## ScIn2AlN4 [R3m]
PET-MAD-S 1.6+D3(BJ) (machine-learned potential) results
lowest Γ-point phonon frequency excluding acoustic modes (imaginary reported as negative): 109.7 1/cm

## Ti6Si2P [P-62m], cell parameters taken from Ti6Ga2P
HISS results
calculated electronic band gap: 0.0 eV

## BaZnGaSn2 [I-4m2]
PET-MAD-S 1.6 (machine-learned potential) results
elastic stiffness c44: 23.25 GPa
νH: 0.382
longitudinal sound speed in the polycrystalline material: 2.994 km s⁻¹
polycrystalline transverse sound velocity: 1.309 km s⁻¹
Debye temperature (elastic): 146.9 K

## ScZnRhO4 [Imma], +0.75% equibiaxial strain in (100)
r²SCAN results
atomic volume: 11 Å³ per atom

## AlBN2 [R3m], applied [1-100]–[0001] shear of +1.5%
GW (G0W0 from PBEsol) results
calculated direct gap Eg,dir: 5.138 eV

## PbBiF5 [C2/c]
r²SCAN results
formation energy per atom: -2.5 eV atom⁻¹

## Ti3B2 [P4/mbm]
r2SCAN+SOC results
mean density of states in a window of roughly ±0.2 eV centred on EF: 1.098 states/eV per atom

## cadmium sulphate [Cmcm]
PET-OMAD-S (machine-learned potential) results
bulk modulus B: 59 GPa

## PdAl4Si [P4/mmm]
AM05 results
mean density of states in a window of roughly ±0.2 eV centred on EF: 0.332 states/eV per atom

## Zn2Ga2O5 [R3m]
MACE-MPA-0 (machine-learned potential) results
formation energy per atom: -1.8 eV atom⁻¹

## Ta2TiSi2C5 [P3m1], -1.5% equibiaxial strain in (11-20)
r²SCAN results
remark: without LO-TO splitting
highest Γ-point phonon frequency: 800 1/cm

## TlSnGaF6 [P3]
rVV10 results
remark: without LO-TO splitting
highest Γ-point phonon frequency: 496 1/cm

## Cu2Sb-type MnAlGe [P4/nmm], at 15 GPa
GGA-PBEsol results
magnetization M: 0.6 Bohr magnetons per atom
measured: MnAlGe (Cu2Sb type, P4/nmm) at ambient pressure: saturation moment per atom = 0.567 μB (spontaneous moment)

## Y3ZrO [Pm-3m]
r²SCAN results
mean density of states in a window of roughly ±0.2 eV centred on EF: 1.192 states/eV per atom
free-carrier plasma energy averaged over all directions: 3.406 eV
mean ρ0 × λ over crystal directions: 14.28 10⁻¹⁶ Ω m²

## GeSe [R-3m], +1.2% shear strain between [1-100] and [11-20]
r2SCAN+rVV10 results
remark: without LO-TO splitting
highest Γ-point phonon frequency: 258 1/cm
measured: unstrained GeSe (gamma, hexagonal layered, P63mc): highest zone-centre phonon = 269 cm⁻¹ (Raman spectroscopy)

## YOH [R-3m]
r²SCAN results
static εr: 14

## Zn2PbGeP4 [I-4]
GGA-PBEsol results
mh* (harmonic average over directions): 0.102 m_0
Hill shear modulus: 41.13 GPa
Young's modulus (Voigt–Reuss–Hill average): 103.8 GPa
frequency of the highest optical mode at Γ in the computed cell: 358.9 1/cm
energy relative to the composition-weighted average of ZnGeP2 and ZnPbP2 in their I-42d forms: 11.12 meV per atom
νH: 0.262

## Zn4InGaO7 [P63/mmc], uniaxial [1-100] strain of +3%, laterally clamped
r²SCAN results
remark: without LO-TO splitting
highest Γ-point phonon frequency: 616 1/cm

## MgPtSi [F-43m]
MS1 results
formation energy per atom: -0.5 eV atom⁻¹

## wurtzite cadmium selenide, uniaxially strained by -0.75% along [11-20]
r²SCAN results
mean strain normal to the load axis: 0.267 %

## Pd [R-3m]
GGA-PBEsol results
ρ_calc: 12.11 g/cc
mean nearest-neighbor separation: 2.730 Å
lattice parameter a: 2.730 Å
c-axis lattice parameter: 20.35 Å
⟨d⟩ from the Pd site to its 12 NNs: 2.743 Å
measured: Pd (Fm-3m): density = 12 g/cm³ (near STP)

## BaAg2Si2 [I4/mmm], cell parameters taken from BaAg2Ge2
HSE12s+SOC results
calculated electronic band gap: 0.0 eV

## MoO3 [P6322]
HSE results
calculated electronic band gap: 1.5 eV
measured: MoO3 (Pnma): optical gap = 3.05 eV (approximate)

## Nb3VCN2 [Immm]
MACE-MPA-0 (machine-learned potential) results
formation energy per atom: -0.8 eV atom⁻¹

## Cs2RbBi3Te2SSe3 [P1]
GGA-PBEsol results
polycrystalline transverse sound velocity: 1.649 km s⁻¹
Debye temperature (elastic): 168.5 K

## rhombohedral LN [R3c], -1% equibiaxial strain in (11-20)
DD-r2SCANH results
calculated electronic band gap: 5.8 eV
measured: unstrained LiNbO3 (R3c): optical gap = 3.68 eV (direct, stoichiometric composition)

## ScPb [Cmcm]
HSE results
remark: without LO-TO splitting
highest Γ-point phonon frequency: 208 1/cm

## Ba3AlO4F [I4/mcm]
HSE results
remark: doubtful: it includes the strain energy of another functional's geometry
formation energy per atom: -3.1 eV atom⁻¹

## HP-bismuth(III) oxide [P31c], +1.6% equibiaxial strain in (10-10), other strain components zero
CHGNet 0.3.0 (machine-learned potential) results
strain energy per atom: 1.536 meV per atom
avg. in-plane stress (+ = tension): 0.757 GPa

## CoPt2Sn [P4/mmm], cell parameters taken from RhPt2Sn
r2SCAN+rVV10 results
mean density of states in a window of roughly ±0.2 eV centred on EF: 0.390 states/eV per atom
mean Fermi velocity ⟨vF⟩: 4.986 10⁵ m/s
spin polarisation near the Fermi level: -17.50 %
largest atomic spin magnetic moment: 1.941 μB

## GaAlSb2 [Pmm2]
PET-MAD-S 1.6 (machine-learned potential) results
remark: without LO-TO splitting
highest Γ-point phonon frequency: 323 1/cm

## Sr2CrO2Cl2 [I4/mmm]
GGA-PBEsol results
remark: not the ground state; doubtful
electron band mass: 0.68 m_0